First-principles data

Pt6Ni5Si [Cmmm], (010) surface, 11.5 Å slab by r²SCAN → magnetic moment per atom 0.5 μ_B/atom
Ir2InO6 [P-31m], (11-20) surface, 7.7 Å slab by HSE (remark: doubtful: the cells may differ in a second way, such as a distortion that only some of them made, so their differences needn't come from the stated change) → magnetic moment per atom 0.2 μ_B/atom
Mn3Ga, (10-10) slab, film thickness ~9 Å by GGA-PBEsol (remark: not the ground state; doubtful: the cells may be in different spin or electronic states, so their differences needn't come from the stated change) → magnetic moment per atom 0.1 μ_B/atom
FeCo2Pt [I-4m2], (100) surface, 3.6 Å slab by GGA-PBEsol → magnetic moment per atom 1.8 μ_B/atom
Hf2ZrV2Se10 [C2/m], two-dimensional crystal, 2 layers thick by LDA → magnetic moment per atom 0.2 μ_B/atom
Zr2CrWTa4C8 [P-1] by GGA-PBEsol (remark: doubtful: it relaxed to a cell whose proportions differ from the given one's by over 8%) → magnetic moment per atom 0.1 μ_B/atom
TaMn2B4 [Immm], (010) surface, 7.8 Å slab by vdW-DF2 → magnetic moment per atom 0.5 μ_B/atom
Co6CuAg2Al6 [Fmmm] by BEEF-vdW → magnetic moment per atom 0.5 μ_B/atom
GdF3 [Pnma] by PBEsol+SOC → magnetic moment per atom 1.7 μ_B/atom; vs experiment: saturation moment per atom 1.75 μB (powder, 2 K, VSM magnetometry)
VPd3 [P6_3/mmc] by r²SCAN → magnetic moment per atom 0.3 μ_B/atom
FeCoNi3 [I4mm], (100) surface, 6.1 Å slab by GGA-PBEsol → magnetic moment per atom 1.3 μ_B/atom
Fe3Pd5 [P4/mmm], (110) surface, 3.8 Å slab by GGA-PBEsol → magnetic moment per atom 1.4 μ_B/atom
ZrFeSb [P63mc], (11-20) surface, 8.6 Å film by GGA-PBEsol (remark: doubtful: the cells may be in different spin or electronic states, so their differences needn't come from the stated change) → magnetic moment per atom 0.2 μ_B/atom
Ta3Nb4Rh, (110) film, about 9 Å thick, with V for the outermost Nb by GGA-PBEsol → magnetic moment per atom 0.2 μ_B/atom
Fe2Co2PtNi [P-3m1], (10-10) surface, 14.0 Å film by BEEF-vdW → magnetic moment per atom 1.7 μ_B/atom
IrCo3Ni2 [P3m1], (11-20) surface, 7.7 Å film by LDA → magnetic moment per atom 1.1 μ_B/atom
CrTiSiN [R3m], (11-20) surface, 7.2 Å slab by GGA-PBEsol (remark: doubtful) → magnetic moment per atom 0.1 μ_B/atom
CrRh3, (100) slab, film thickness ~8 Å by r²SCAN (remark: doubtful) → magnetic moment per atom 0.5 μ_B/atom
Fe8Al2Si [C2/m], (100) surface, 15.0 Å film by r²SCAN → magnetic moment per atom 1.7 μ_B/atom
LaCoNiP2 [I-4m2], (100) surface, 7.6 Å slab by GGA-PBEsol → magnetic moment per atom 0.0 μ_B/atom
SrCoNi2 [R-3m], (11-20) surface, 4.0 Å slab by LDA → magnetic moment per atom 0.7 μ_B/atom
MgFe6Ge6 [P6/mmm], (10-11) surface, 3.8 Å film by r²SCAN → magnetic moment per atom 1.1 μ_B/atom
MgFe6Ge4, (0001) slab, around 13 Å in thickness, indices relative to the ordered structure's axes, outermost Ge exchanged for Sn by HSE → magnetic moment per atom 1.4 μ_B/atom
Fe5Ir [P4/mmm] by HSE → magnetic moment per atom 2.6 μ_B/atom